## Ti4SnC2P [P-6m2, hexagonal], (11-20) facet, 6.3 Å film
r²SCAN results
average nearest-neighbor distance: 2.189 Å
slab thickness d between the centres of the outermost atoms: 5.390 Å
minimum nearest-neighbour distance: 1.976 Å

## Pd2NiZn [P4/mmm, tetragonal], neutral palladium-site vacancy (V_Pd), 32-atom cell
EV93 results
DOS within ~0.4 eV of E_F: 0.936 states/eV per atom
spin polarisation near the Fermi level: -45.81 %
net spin magnetic moment per cell: 4.695 μ_B
maximum spin magnetic moment on a single atom: 0.602 μ_B

## LaCrP2O8 [P-3], neutral Cr-on-P antisite, 36-atom cell
optB88-vdW results
net spin magnetic moment per cell: 10 μ_B
maximum spin magnetic moment on a single atom: 2.707 μ_B

## scheelite-type LuVO4
HSE06 results
theoretical widest DOS gap near the Fermi level E_F: 4.153 eV
theoretical energy of the lowest unoccupied state relative to the highest occupied state: 4.153 eV
experiment: LuVO4 (I41/amd): optical gap = 3.76 eV (at an unstated temperature, by optical absorption, on a single crystal)

## PtPdTe3Se [P3m1, trigonal], two-dimensional (2D) nanosheet, 3 layers
rVV10 results
energy of cleavage: 0.84 J/m²

## LiAlO2 [I4_1/amd, tetragonal], zinc atom occupying an aluminum lattice site (Zn_Al), 1 in 10
r²SCAN results
substitution energy: 6.39 eV

## BaSr2O [Fd-3m, cubic], lanthanum atom occupying a strontium lattice site (La_Sr), 1 in 16
MACE-MPA-0 (machine-learned potential) results
substitution energy: -0.28 eV

## HfZr4MoN6 [Pm, monoclinic]
r2SCAN+SOC results
DOS within ~0.4 eV of E_F: 0.380 states/eV per atom